Simulation summary

In the lab, CaZn2N2 (P-3m1) shows a band gap of 1.9 eV (crystalline CaZn2N2, powder, 300 K, optical absorption). an optimally tuned hybrid with spin-orbit coupling predicts that CaZn₂N₂ in P3̄m1, trigonal (on the r2SCAN structure) has a theoretical band gap Eg of 1.82 eV. Experimentally, NiF2 (P42/mnm) has a band gap of 9.0 eV. r2SCAN gives rutile nickel(II) fluoride in P4₂/mnm, tetragonal a theoretical band gap Eg of 3.07 eV. r2SCAN+D3 gives ErAG garnet (remark: 4f levels left out) a theoretical band gap Eg of 5.33 eV. When La4FeSb2S10 (phase not stated) is measured, the optical gap is 1.0 eV. r2SCANh gives La₄FeSb₂S₁₀ in Pbcm, orthorhombic (on the r2SCAN structure) a theoretical band gap Eg of 1.54 eV.